As measured, In2Na2GeSe6 (Cc) has a volume of 28.33 Å³/atom (293 K, diffraction). Within revPBE+D3, In$_2$Na$_2$GeSe$_6$ (space group Cc) is found to have a cell volume per atom of 27.4 Å³ per atom.

Experiment gives ZnMn2As2 (P-3m1) a volume of 19.13 Å³/atom (diffraction). Within MS2, ZnMn$_2$As$_2$ (space group P$\bar{3}$m1) is found to have a cell volume per atom of 18.6 Å³ per atom.

Within LAK, GdPdBi (space group F-43m) is found to have a cell volume per atom of 27.1 Å³ per atom.

chalcopyrite copper aluminum ditelluride was studied in HSE06+D3, where its cell volume per atom equals 26.3 Å³ per atom.

Measurements on NbTbBa2O6 (I4/m) find a volume of 15.19 Å³/atom (diffraction). NbTbBa$_2$O$_6$ (space group I4/m) was studied in PBE+D3, where its cell volume per atom equals 15.2 Å³ per atom.

Experiment gives ScAlO3 (Pnma) a volume of 9.30 Å³/atom (diffraction). Within AFQMC, ScAlO3 perovskite (space group Pnma) (on the r2SCAN structure) (remark: in a supercell of 20 atoms, carried to the infinite crystal by the RPA) is found to have a cell volume per atom of 9.3 Å³ per atom.

In the lab, BaTe (Fm-3m) shows a volume of 42.62 Å³/atom (diffraction). rock-salt BaTe (space group Fm-3m) was studied in vdW-DF3-opt2, where its cell volume per atom equals 42.5 Å³ per atom.

Experimentally, LuB2 (P6/mmm) has a volume of 11.26 Å³/atom (diffraction). Within revPBE, AlB2-type LuB2 (space group P6/mmm) is found to have a cell volume per atom of 11.3 Å³ per atom.